crystal & space group & case & theory & remark & result & lab value \\
\hline
2H-WSe2 & P63/mmc & neutral O interstitial, 24-atom cell & HSE06@PBE & - & calculated width of the largest electronic gap close to E$_F$ 1.218 eV; calculated E$_{LUMO}$ − E$_{HOMO}$ 1.218 eV & undoped WSe2 (2H, P63/mmc): band gap = 1.2 eV \\
(0 1 0)-oriented monoclinic W$_3$Mo surface & No. 11 & 4.4 Å film & PBEsol & - & workfunction 4.62 eV & - \\
VWN2 & P-6m2 & (11-20) surface, 7.1 Å film & PBE & - & avg. NN distance r$_{NN}$ 2.044 Å; height difference between the highest and lowest nuclei in the film 5.476 Å; shortest interatomic distance 1.958 Å & - \\
(1 0 0)-oriented orthorhombic YNiSi$_3$ surface & No. 65 & 5.8 Å film & PBE & - & density of states N(E) averaged over approximately E$_F$ ± 0.2 eV 0.477 states/eV per atom & - \\
triclinic Pd$_3$Pt$_5$Se$_8$ & No. 1 & - & r²SCAN & doubtful: it includes the strain energy of another functional's geometry & mixing enthalpy with respect to P42/m PdSe and P42/m PtSe -4.775 meV atom⁻¹ & - \\
(1 1 0)-oriented antifluorite Na$_2$Se surface & - & 19.4 Å film & rSCAN & doubtful: it includes the strain energy of another functional's geometry & surface energy per unit area 0.40 J/m² & - \\
MgP2SnS6 & - & sheet & r²SCAN & - & EA 3.71 eV & - \\
trigonal In$_3$GaS$_4$ & No. 156 & - & HSE06@PBE & - & calculated width of the largest electronic gap close to E$_F$ 1.568 eV; calculated E$_{LUMO}$ − E$_{HOMO}$ 1.568 eV & - \\
tetragonal Na$_3$AsS$_4$ & No. 114 & - & PBEsol & - & hole eff. mass (directional harmonic avg.) 0.943 m₀; Hill shear modulus 8.17 GPa; Hill-averaged Young's modulus 22.14 GPa; elastic stiffness c11 48.63 GPa; elastic stiffness c12 12.53 GPa; elastic stiffness c13 15.96 GPa & - \\
hexagonal NaSrAs & No. 189 & - & PBEsol & - & volume 26.5 Å^3/atom & volume = 27.04 Å³/atom (diffraction) \\
Sb4PTe5 & - & sheet, far pair & SevenNet-0+D3(BJ) (machine-learned potential) & - & pair interaction energy (negative = attractive) -0.057 eV & - \\
PtNiAl3 & P3m1 & - & PBE & - & formation energy -0.80 eV per atom & - \\
orthorhombic HfNbC$_2$ & No. 47 & under +0.8% of biaxial strain in the (100) plane ({110} on the underlying cubic axes) & PBE & - & density of states N(E) averaged over approximately E$_F$ ± 0.4 eV 0.286 states/eV per atom & - \\
zinc-blende CdSe & F-43m & - & PET-OMat-S (machine-learned potential) & - & volume 29.9 Å^3/atom & CdSe (P63mc): volume = 28.05 Å³/atom (diffraction) \\
tetragonal TaNbC$_2$ & No. 123 & - & MACE-MPA-0 (machine-learned potential) & without LO-TO splitting & ω$_{max}$(Γ) 538 1/cm & - \\
ThCr2Si2-type BaPd$_2$As$_2$ & - & - & PBE & doubtful: the average over energy may be far from the value at the Fermi level itself, and can even change the other way & density of states N(E) averaged over approximately E$_F$ ± 0.4 eV 0.520 states/eV per atom & - \\